Simulation summary

| Crystal | Symmetry | experimental value | Functional | Mean atomic volume [Å³/atom] |
|---|---|---|---|---|
| bcc elemental silver | - | Ag (Fm-3m): volume = 17.05 Å³/atom (293 K, diffraction) | r2SCAN+D3(BJ) | 17 |
| cobalt(III) fluoride | R-3c | volume = 12.09 Å³/atom (diffraction) | PET-OMat-S (machine-learned potential) | 12 |